orthorhombic ordered Ge0.5Si2Sn0.5C2 in #44, +1% biaxial strain in the (001) plane; GFN1-xTB (tight binding); density of states within about 0.2 eV of the Fermi level: 0.179 states/eV per atom; energy relative to the unstrained cell: 2.101 meV/atom; mean in-plane stress, positive in tension: 2.532 GPa
CeTe3, freestanding sheet, -2% biaxial strain in its plane; DFT-PBE; calculated band gap: 0.00 eV
monoclinic In5AlP6 in #6, +2% biaxial strain in the (001) plane, other dimensions held; PET-MAD-S 1.6+D3(BJ) (machine-learned potential); energy relative to the unstrained cell: 9.798 meV/atom; mean in-plane stress, positive in tension: 3.084 GPa
monoclinic TaSi5C3Ge3 in #8; DFT-PBEsol; energy of formation: 0.19 eV/atom
Hg4SeTe3 in R3m; DFT-PBE (remark: doubtful); shear modulus (Hill average): 11.83 GPa; Young's modulus (Hill average): 31.94 GPa; elastic constant C11: 54.61 GPa; elastic constant C12: 29.02 GPa; elastic constant C13: 22.75 GPa; elastic constant C33: 61.99 GPa
monoclinic AlBN2 in #12; DFT (LDA); volume: 10.4 Å³/atom
lonsdaleite (C); DFT-PBEsol; calculated smallest direct gap: 4.926 eV; vs experiment: C (diamond, Fd-3m): smallest direct gap = 7.3 eV (Γ25'v to Γ15c)
zincblende AgBr, +1.5% biaxial strain in the (001) plane; GW (G0W0 from PBE); calculated smallest direct gap: 2.381 eV; vs experiment: unstrained AgBr (phase not stated): smallest direct gap = 4.44 eV (4.2 K, exciton peak plus binding energy, optical absorption)
HfRuP in P-62m; DFT-PBEsol; density: 11.70 g/cm³; mean distance to the nearest neighbour: 2.516 Å; lattice constant a: 6.379 Å; lattice constant c: 3.752 Å; mean distance from the Hf site to its 15 nearest neighbours: 2.953 Å; vs experiment: a = 6.414, c = 3.753 Å (powder X-ray diffraction)
orthorhombic CrSBr in #59, no spin; DFT-PBEsol (remark: doubtful: it includes the strain energy of another functional's geometry); energy relative to the ferromagnetic start: 846.7 meV per Cr atom
rutile HfO2, +2% biaxial strain in the (001) plane; GW (G0W0 from PBE); calculated smallest direct gap: 5.585 eV; vs experiment: unstrained HfO2 (monoclinic, P21/c): smallest direct gap = 5.61 eV (powder, 300 K, diffuse reflectance)
monoclinic ordered Hf0.75Zr0.25S1.5Se0.5 in #6; PET-MAD-S 1.6+D3(BJ) (machine-learned potential); lowest optical phonon at the zone centre (negative if imaginary): 22.02 cm⁻¹
tetragonal ordered PbZr0.5Ti0.5O3 in #99, +2.4% biaxial strain in the (001) plane, other dimensions held; PET-OMat-S (machine-learned potential) (remark: without LO-TO splitting); top optical phonon: 803 cm-1
WMoO4 in Pnc2; RPBE; calculated band gap: 0.00 eV
monoclinic ordered Sn0.25Ge0.25Si0.5O2 in #6, -1.5% biaxial strain in the (001) plane; HSE06@PBE; calculated smallest direct gap: 4.441 eV
orthorhombic TiV3O8 in #47; SevenNet-0 (machine-learned potential); volume: 10.4 Å³/atom
zinc-blende GaBi in F-43m, +0.8% uniaxial strain along [001]; WC (remark: doubtful: the k-mesh, or the interpolation on it, may be too coarse); density of states within about 0.2 eV of the Fermi level: 0.118 states/eV per atom
tetragonal SnZrSe4 in #82; DFT (r2SCAN); hole mass (harmonic mean over directions): 0.879 m_e
rhombohedral ordered In0.5Al0.5P0.25Sb0.75 in #160; DFT-PBE (remark: without LO-TO splitting); top optical phonon: 397 cm-1
Pb2ZrRuO6 in Fm-3m; SevenNet-0 (machine-learned potential); energy of formation: -1.68 eV/atom
rhombohedral Zn3InGaO6 in #160; PW91; hole mass (harmonic mean over directions): 0.917 m_e
ZrMoP in P-62m, +1.6% biaxial strain in the (0001) plane, other dimensions held; DFT-PBE; density of states at the Fermi level: 0.436 states/eV per atom
cubic YFeO3 in #221; PBE+U (remark: doubtful); volume: 11.6 Å³/atom; vs experiment: YFeO3 (Pnma): volume = 11.19 Å³/atom (diffraction)
cubic CdSe in #216, at 4 GPa; DFT-PBEsol; lattice constant a: 5.958 Å; density: 6.011 g/cm³; mean distance to the nearest neighbour: 2.580 Å; shortest distance from Se to its first shell of neighbours: 2.580 Å; longest distance from Se to its first shell of neighbours: 2.580 Å; change in volume: -6.330 %; vs experiment: CdSe (sphalerite, F-43m) at ambient pressure: a = 6.05 Å (298 K), density = 5.674 g/cm³